Crystal	Space group	System	Method	Result	expt.
cinnabar-type HgSe	P3221	-	r2SCAN+D4	shear modulus 13 GPa; Young's modulus E 31 GPa	HgSe (F-43m): shear modulus = 14.8 GPa (isotropic average of measured elastic constants)
Ba2 Cs1 I5	P2₁/c	-	r2SCAN+rVV10	net spin moment 0.00 μB per atom	-
copper(I) selenide	Pca2₁	wavelength: 980, thickness: 1500, diameter: 20, bias: 2, gap: HSE06, bands: hse06	HSE06, with r2SCAN's spin-orbit correction	theoretical band gap energy Eg of the photodiode material 0.85 eV	-
Sn3GeTe4	R3m	-	r2SCAN+rVV10	K0 37 GPa	-
sulfuryl chloride	Fdd2	-	HSE06+D3	net spin moment 0.00 μB per atom	-
Ge1 Nb1 Sb1	P4/nmm	-	vdW-DF-cx	net spin moment 0.00 μB per atom	-
Ni3 O9 Pd1 Pt2	P3̄	-	Meep, on r2SCAN+U with the gap of HSE06	wire-grid transmission for the passed polarisation at 248 nm 41 %	-
lithium metatitanate	Cmc2₁	-	r2SCAN+U	heat of formation -2.80 eV/atom	Li2TiO3 (C2/c): formation enthalpy = -1671 kJ/mol (298.15 K, National Bureau of Standards selected value)
GaN	I432	-	r2SCAN	V/N 17.3 A^3/atom	GaN (P63mc): volume = 11.52 Å³/atom (diffraction)
Ac1 Zn2	P6₃/mmc	-	r2SCAN	net spin moment 0.25 μB per atom	-
Li2ScAg11B4	P-3m1	-	r2SCAN	net spin moment 0.00 μB per atom	-
rhodium germanide	Cmcm	-	r2SCAN	V/N 16.5 A^3/atom	RhGe (Pnma): volume = 15.01 Å³/atom (diffraction)
CuB6AsSe	Pmna	(010) surface	r2SCAN	workfunction 5.24 eV	-
Ca3 N1 Ni1	Cmcm	-	r2SCAN	square root of the Fermi-surface average of v_F² 4.64 10⁵ m/s; ωp,a 4.63 eV; unscreened plasma frequency along b 2.27 eV; ħω_p,c 2.30 eV	-
Pm3Pd20P6	Fm-3m	-	r2SCAN, harmonic	softest optical mode frequency at the Γ point (r2SCAN, negative for an unstable mode) 33 1/cm; ω_max(Γ) (r2SCAN, no LO-TO splitting) 351 1/cm; r2SCAN frequency of the softest cell-doubling mode (imaginary shown as negative) 33 1/cm; frequency of the leading phonon instability in r²SCAN (negative, 0 if no mode is unstable) 0 1/cm; highest frequency in the r²SCAN phonon dispersion 351 1/cm; average phonon frequency (r2SCAN) 150 1/cm	-
Al2 N4 Sn1 Zn1	P4̄2m	temperature: 300, grain: 20	Boltzmann equation in the hybrid HSE06	average lattice thermal conductivity at 300 K from the Boltzmann transport equation (HSE06) 76.64 W/(m·K); HSE06-BTE phonon thermal conductivity at 300 K, minimised over all directions 63.70 W/(m·K); κL anisotropy (max/min) at 300 K from the HSE06 phonon BTE 1.30; HSE06-BTE average phonon linewidth normalized by frequency at 300 K 0.47 %; off-diagonal share of the lattice thermal conductivity at 300 K in an HSE06 BTE calculation 0.18 %; directionally averaged HSE06 κL at 300 K with 20 nm grains 11.3 W/(m·K)	-